Calculated properties

Compound & Symmetry & System & Functional & Remark & Cell volume per atom [Å³/atom] & lab value \\
\hline
Ni2CuSn & F-43m, cubic & under an applied pressure of 3 GPa & DFT (r2SCAN) & - & 13 & Ni2CuSn (Fm-3m) at ambient pressure: volume 13.05 Å³/atom (diffraction) \\
pyrochlore Bi2Ru2O7 & - & under biaxial strain of -0.5% in the (110) plane & DFT (r2SCAN) & - & 12 & - \\
MgGeN2 & P21/c & -2% biaxial strain in the (010) plane & PET-OMAD-S (machine-learned potential) & - & 12 & - \\
NaCdHBr2 & Pmmm & at 5 GPa & DFT (LDA) & - & 19 & - \\
cubic perovskite SrNbO3 & - & - & SevenNet-l3i5 (machine-learned potential) & - & 14 & SrNbO3 (Pnma): volume 13.07 Å³/atom (diffraction) \\
BaSrZr2O6 & Pmm2 & +3% uniaxial strain along [001] & DFT (PBEsol) & - & 15 & - \\
CoZn5O6 & P3m1, trigonal & under biaxial strain of +2% in the (0001) plane & rigid-ion Morse (force field) & - & 12 & - \\
MgBi2TiO6 & R3, rhombohedral & under biaxial strain of +0.8% in the (0001) plane & PET-OMat-S (machine-learned potential) & - & 13 & - \\
2H-LiNbS2 & P63/mmc, hexagonal & -3.6% uniaxial strain parallel to [11-20] & CHGNet 0.3.0 (machine-learned potential) & - & 16 & unstrained LiNbS2 (P63/mmc): volume 15.49 Å³/atom (diffraction) \\
InYTeSe & Ima2, orthorhombic & - & DFT (PBEsol) & - & 27 & - \\
zinc-blende InP & - & - & GFN1-xTB (tight binding) & - & 27 & volume 25.41 Å³/atom (diffraction) \\
Ni2GeSi & P21 & +2% biaxial strain in the (001) plane & DFT (PBEsol) & - & 12 & - \\
Sr2SnMnO6 & P-3m1 & - & CHGNet 0.3.0 (machine-learned potential) & not the ground state & 15 & - \\
TiNbCo6 & P4/mmm & +0.75% biaxial strain in the (001) plane & DFT (PBEsol) & - & 11 & - \\
IrPt2 & Immm, orthorhombic & - & PET-OMat-S (machine-learned potential) & - & 15 & - \\
SrMgTi2O6 & I-42m, tetragonal & - & rigid-ion Morse (force field) & - & 11 & - \\
Fe4Co3Pt & P4/mmm, tetragonal & under biaxial strain of -1% in the (100) plane & PET-OMat-S (machine-learned potential) & - & 12 & - \\
Ba2SbTaO6 & Fm-3m & - & DFT (LDA) & - & 15 & - \\
KSrH3 & Pm-3m, cubic & - & PET-OMat-S (machine-learned potential) & - & 20 & - \\
ZnPbAl & P4mm, tetragonal & - & DFT (PBE) & - & 23 & - \\
GePb2C3 & P3m1 & - & rev-vdW-DF2 & - & 16 & - \\
TaW4Ti3 & Cmmm, orthorhombic & - & PET-MAD-S 1.6 (machine-learned potential) & - & 16 & - \\
MgHgNF & P3m1, trigonal & - & DFT (PBEsol) & - & 16 & - \\
TiPdNi2Si4 & Pm, monoclinic & under biaxial strain of -3% in the (001) plane & PET-OMat-S (machine-learned potential) & - & 14 & - \\